Within PBE0, V6O13 (space group C2/m) is found to have a magnetization M of 0.2 μ_B/atom.

Within RPBE, columbite cobalt(II) niobate is found to have a magnetization M of 0.3 μ_B/atom.

lacunar spinel Mo₄GaS₈ (space group F4̄3m, No. 216) was studied in BEEF-vdW, where its magnetization M equals 0.1 μ_B/atom.

Within B3LYP, AuEuSb (space group P6₃/mmc, No. 194) (remark: in its own antiferromagnetic order) is found to have a magnetization M of 0.0 μ_B/atom. In experiments on it, the saturation moment per atom is 2.28 μB (single crystal, in a saturating field, along c, Isothermal magnetization at 2 K).